[DFT (LDA)] BaCaZn (space group C2/m), (010)-oriented surface, film 4.4 angstroms in thickness: work function Φ = 1.06 eV
[DFT (r2SCAN)] CrPt6Ga (space group P4/mmm), Cd substituting for Ga, on 1 of 4 sublattice sites: substitution energy E_sub = 0.78 eV
[DFT (r2SCAN)] K2FeGeTe4 (space group I-42m), neutral K monovacancy, calculated in a cell of 32 atoms: average displacement of first-nearest-neighbor atoms away from the defect site = -0.068 Å, maximum host-atom displacement Δr_max = 0.438 Å
[r2SCAN+rVV10] CoTe2 (space group C2/m), (100)-oriented surface, film 9.6 angstroms in thickness: work function Φ = 4.96 eV
[r2SCAN+D3(BJ)] Hf2TaSe6 (space group R-3), isolated sheet, layer count 4: average nearest-neighbour interatomic distance = 2.617 Å, distance between the outermost atomic planes = 21.87 Å, average spacing between adjacent layers = 6.229 Å
[DFT (PBEsol)] scheelite-type CaMoO4, Er substituting for Ca, on 1 of 4 sublattice sites: net spin magnetic moment per cell = 2.065 μ_B, maximum spin magnetic moment on a single atom = 2.512 μ_B
[DFT (PBEsol)] SrMnSi (space group P4/nmm) (remark: without LO-TO splitting): highest-frequency Γ mode without LO–TO splitting = 376 cm^-1
[AM05] Mn2CoAl (space group F-43m) (remark: doubtful: the moment doesn't fit the electron count, so bands are partly filled on this k-mesh): maximum spin magnetic moment on a single atom = 3.040 μ_B
[r2SCAN+D3(BJ)-ATM] YLuO3 (space group Cm), N substituting for O (site 7 of 9), 1 in 18: net spin magnetic moment per cell = 1 μ_B, maximum spin magnetic moment on a single atom = 0.668 μ_B
[r2SCAN+D3(BJ)] Nb3Br8 (space group P-3m1): theoretical energy gap = 0.00 eV [measured: Nb3Br8 (layer-dimerized low-temperature phase, R-3m): optical gap 0.37 eV (single crystal, FTIR transmission spectroscopy)]
[HISS] Sc5SeS5 (space group P-1), Al substituting for Sc (site 2 of 3), on 1 of 15 sublattice sites: near-Fermi-level density of states (DOS, window half-width ≈ 0.4 eV) = 0.293 states/eV per atom
[HSE12] WMoS3Se, neutral Se monovacancy in a sheet, calculated in a cell of 36 atoms (remark: doubtful): valence band maximum below the vacuum level = 6.40 eV
[BEEF-vdW] CoPd2Ni5 (space group Immm), (001)-oriented surface, film 15.0 angstroms in thickness: work function Φ = 4.88 eV
[DFT (r2SCAN)] SrPd2P4 (space group I4/mmm): average volume per atom = 19.4 A^3/atom
[DFT (PBEsol)] Fe16Al15Pt (space group Fm-3m): lattice parameter a = 11.40 Å
[DFT (PBEsol)] MoRuAl (space group I4mm), (110) surface, 6.2 Å film: work function Φ = 4.53 eV